DFT results

C49 TiSi2 | r²SCAN | cell volume per atom 14.2 Å³/atom [experiment: TiSi2 (Fddd): volume = 14.14 Å³/atom (diffraction)]
MgAlSbTe (Pmn2_1) | r2SCAN+rVV10 | cell volume per atom 31.2 Å³/atom